Compound	Space group	Method	V/N [Å³/atom]	observed
guyanaite (CrO(OH))	#31	r2SCAN+U+rVV10	8	volume = 7.82 Å³/atom (diffraction)
hexagonal PaRhAs	#194	r2SCAN	20	-
cubic Cs3NO4	#215	r2SCAN	22	-
rhombohedral CuCo2O4H	#166	r2SCAN+rVV10	9	-
hexagonal Pt2Al3	#194	r2SCAN	17	-
triclinic FeRuO3F2	#2	r2SCAN	11	-
orthorhombic HfO2	#18	r2SCAN	11	HfO2 (P21/c): volume = 11.53 Å³/atom (diffraction)
Bi2CoRhO6	C2/m	r2SCAN	13	-
cubic ScPd2Tl	#225	r2SCAN	18	-
orthorhombic MnI2	#58	r2SCAN+U+rVV10	34	-
tetragonal Ba2Mn2SnP4	#115	r2SCAN	24	-
monoclinic NbSe2Cl2	#12	vdW-DF-cx	23	NbSe2Cl2 (P-1): volume = 23.68 Å³/atom (diffraction)
ice XI (H2O)	-	HSE06	10	volume = 10.72 Å³/atom (diffraction)
rhombohedral Sr2LuSbO6	#148	HSE06	14	-
tetragonal Cs3Fe3O4F4	#81	r2SCAN+rVV10	21	-
hexagonal ZnTe	#181	r2SCAN+rVV10	25	ZnTe (F-43m): volume = 28.08 Å³/atom (diffraction)
cubic ZnCoCr4S8	#216	r2SCAN	18	-
cubic LiFePd2	#225	PBE	14	-
tetragonal Co2PdPt	#82	r2SCAN	13	-
stannite Cu2HgSiTe4	-	HSEsol	27	-
monoclinic Na2Pd2O3	#11	r2SCAN	13	-
hexagonal KNi2In9	#191	r2SCAN	24	volume = 23.64 Å³/atom (293 K, diffraction)
InIrF6	Fm-3m	r2SCAN	17	-
rhombohedral RbTaO3	#160	r2SCANh	13	RbTaO3 (C2/m): volume = 16.53 Å³/atom (diffraction)